Computed values

kesterite Cu2ZnSnSe4 (I-4), -1% biaxial strain in the (001) plane by DFT (PBEsol) (remark: without LO-TO splitting) → highest-frequency Γ mode without LO–TO splitting 225 cm^-1 [measured: unstrained Cu2ZnSnSe4 (I-4): highest zone-centre phonon = 236 cm⁻¹ (powder, Raman)]
BaCa$_2$F$_6$ (Immm) by DFT (r2SCAN) (remark: without LO-TO splitting) → highest-frequency Γ mode without LO–TO splitting 373 cm^-1
Cd$_2$Hg$_2$SeS$_2$Te (Pm), +2% uniaxial strain along [010], other dimensions held by Stillinger-Weber (force field) (remark: without LO-TO splitting) → highest-frequency Γ mode without LO–TO splitting 350 cm^-1
La$_2$O$_2$Te (I4/mmm) by PET-OMAD-S (machine-learned potential) (remark: without LO-TO splitting) → highest-frequency Γ mode without LO–TO splitting 361 cm^-1
LaAuS$_2$ (C2/m) by DFT (LDA) (remark: without LO-TO splitting) → highest-frequency Γ mode without LO–TO splitting 383 cm^-1
GaAl2P3 (Imm2), at 8 GPa by DFT (r2SCAN) (remark: without LO-TO splitting) → highest-frequency Γ mode without LO–TO splitting 495 cm^-1
WMoO$_6$ (R3m), +1% uniaxial strain along [0001] by DFT (PBEsol) (remark: without LO-TO splitting) → highest-frequency Γ mode without LO–TO splitting 1038 cm^-1
CSe$_2$ (Cmce) by r2SCAN+D3(BJ) (remark: without LO-TO splitting) → highest-frequency Γ mode without LO–TO splitting 1313 cm^-1
KCuO (I4/mmm) by SevenNet-l3i5 (machine-learned potential) (remark: without LO-TO splitting) → highest-frequency Γ mode without LO–TO splitting 573 cm^-1
AuSH (P$\bar{1}$) by rev-vdW-DF2 (remark: without LO-TO splitting) → highest-frequency Γ mode without LO–TO splitting 4158 cm^-1
IrPdCuGa (F$\bar{4}$3m), -2% biaxial strain in the (001) plane by PET-MAD-S 1.6 (machine-learned potential) (remark: without LO-TO splitting) → highest-frequency Γ mode without LO–TO splitting 228 cm^-1
Ir$_2$Pt (Immm), on the lattice of Ir2Ni by DFT (PBEsol) (remark: without LO-TO splitting) → highest-frequency Γ mode without LO–TO splitting 227 cm^-1